Calculated properties

DFT-PBEsol run on CdMg2Cu3P4 [P-42m] finished: a-axis lattice constant = 5.573 Å, c lattice constant = 5.732 Å, ρ_calc = 4.435 g/cm³, mean nearest-neighbour distance = 2.405 Å
DFT-PBE run on wurtzite AlP [P63mc], at 4 GPa finished: relative permittivity εr (electronic contribution, averaged over directions) = 8.137 [measured: AlP (zinc-blende, F-43m) at ambient pressure: electronic permittivity = 7.5]
DFT (LDA) run on MgTiO3 [I4/mcm] finished: volume = 10.1 Å³/atom [measured: MgTiO3 (R-3): volume = 10.26 Å³/atom (diffraction)]
DFT-PBEsol run on SnHfLaNaO6 [I-4], under uniaxial strain of -1.6% in the [110] direction finished: volume = 12.9 Å³/atom
DFT-PBE run on wurtzite SiGe finished: calculated band gap = 0.37 eV [measured: Si0.5Ge0.5 (alloy, amorphous): optical gap = 1.43 eV (film, hydrogenated a-Si,Ge:H, about 50 at.% Ge, magnetron sputtered, Tauc plot)]
DFT-PBEsol run on GaIn2ScN4 [Cm], P = 2.5 GPa finished: volume = 13.9 Å³/atom
PBE+D3(BJ) run on NaCl-type lanthanum monophosphide, (001)-plane biaxial strain: +3%, cell clamped out of plane finished: lowest zone-center optical phonon frequency (negative if imaginary) = 136.2 cm-1
DFT (LDA) run on ZrVS2Se2, ultrathin sheet finished: density of states within about 0.2 eV of the Fermi energy = 0.633 states/eV per atom, spin polarization near the Fermi level = 66.08 %, largest atomic spin magnetic moment = 0.902 Bohr magnetons